With sX-LDA, we obtain for the LaCN₂F (100) surface (#63) (7.7 Å film) an ionisation energy of 5.8 eV.
Calculations on a V_Zr (q = 0) center in Zr₄TiN₅ (#87) (30-atom cell, from the pure elements) with HSE06 hybrid DFT (remark: doubtful: it includes the strain energy of another functional's geometry) yield an E_form of 2.6 eV.
With HSE06 hybrid DFT, we obtain for the Ga₅PAs₄ (100) surface (#119) (4.0 Å film) a surface energy γ of 0.5 J/m².
Calculations on the (110) surface of GaTaO4 (C2/m) (10.8 Å film) with DFT (PBEsol) yield an E_vac − E_CBM of 3.4 eV.
Calculations on an Au_Ga (q = 0) center (4-fold site) in Ca₂MgAu₄Ga₃ (#115) (30-atom cell, from the pure elements) with HSE06 hybrid DFT (remark: doubtful: it includes the strain energy of another functional's geometry) yield an E_form of 0.2 eV.
Calculations on anti-Th3P4-type Gd₄Sb₃ with DFT (PBEsol) yield a lattice parameter a of 9.180 Å.
Calculations on the Ni₃Cu₂ (10-11) surface (#166) (8.5 Å film) with r2SCAN meta-GGA yield a surface energy γ of 2.2 J/m².
With HSE06+D3(BJ), we obtain for Bi substituting for Se in Hf2TiS4Se2 (P-3m1) (1 in 8) (remark: doubtful: it includes the strain energy of another functional's geometry) a substitution energy of 2.9 eV.
Calculations on the NbPdSi (10-10) surface (#189) (14.8 Å film) with DFT-LDA yield a DOS near EF (about ±0.2 eV) of 0.710 states/eV per atom.
With r2SCAN meta-GGA, we obtain for a Ge_Ga center in Ga₃VO₇ (#160) (1 in 9) (remark: doubtful: two programs disagree under PBEsol) a maximum spin magnetic moment on a single atom of 0.927 Bohr magnetons.
Calculations on the TaRu₃ (0001) surface (#166) (8.8 Å film) with DFT (PBEsol) yield a vacuum work function of 4.7 eV.
Calculations on the (111) surface of Zr6In2N (Fm-3m) (5.1 Å film) with r2SCAN meta-GGA (remark: doubtful) yield a DOS near EF (about ±0.2 eV) of 1.234 states/eV per atom.
With r2SCAN meta-GGA, we obtain for a neutral Sn vacancy (site 1 of 3) in Sn3Si5Ge8 (R3m) (48-atom cell) a DOS near EF (about ±0.4 eV) of 0.141 states/eV per atom.
Calculations on EuHgGeSe4 (Ama2) with SCAN0 yield a calculated width of the largest electronic gap close to EF of 2.005 eV, a calculated electronic gap between occupied and empty levels of 2.005 eV and a maximum spin magnetic moment on a single atom of 6.714 Bohr magnetons. In the lab, EuHgGeSe4 (Ama2) shows a band gap of 1.97 eV (UV-vis-NIR diffuse reflectance).
With MEAM (force field), we obtain for the PdAl₂ (110) surface (#225) (18.7 Å film) a surface energy γ of 0.9 J/m².
Calculations on the Ti₃Au₅ (110) surface (#123) (12.0 Å film) with AM05 yield a DOS near EF (about ±0.2 eV) of 0.931 states/eV per atom, a near-EF spin polarization of 17.14 % and a maximum spin magnetic moment on a single atom of 1.082 Bohr magnetons.
Calculations on Mn₂B (#140) with r2SCAN meta-GGA yield a lattice parameter a of 5.022 Å and a cell parameter along the c axis of 4.072 Å. Experimentally, it has a = 5.15, c = 4.21 Å (CuAl2 type (C16)).
Calculations on Ga substituting for Au (site 3 of 3) in Au5Ag (P-6m2) (2.22% Ga) with WC yield a DOS near EF (about ±0.4 eV) of 0.269 states/eV per atom.
Calculations on a nanosheet of CdI2-type VBr₂ (4 layers) with HISS (remark: not the ground state) yield a net magnetic moment μ of 1.0 μ_B/atom.
Calculations on a Hᵢ (q = 0) center in Sr₈ZnBi₅ (#82) (28-atom cell) with HISS yield a DOS near EF (about ±0.4 eV) of 0.272 states/eV per atom.
With HISS, we obtain for the (110) surface of Nb3Cr (Fm-3m) (9.0 Å film) a calculated VBM–CBM gap of 0.0 eV.
Calculations on the In₅N₂P₂Sb (100) surface (#119) (5.9 Å film) with HSE06 hybrid DFT (remark: doubtful: it includes the strain energy of another functional's geometry) yield a surface energy γ of 0.6 J/m².
Calculations on the Co₄Ni₃ (0001) surface (#176) (4.0 Å film) with PET-OMat-S (machine-learned potential) yield a surface energy γ of 2.0 J/m².
Calculations on Bi substituting for Mg in rutile MgF2 (P42/mnm) (1 in 8) with HSE06 hybrid DFT (remark: doubtful: differences from other cells or methods may come from unequal k-meshes, smearings or other settings) yield a maximum spin magnetic moment on a single atom of 0.212 Bohr magnetons.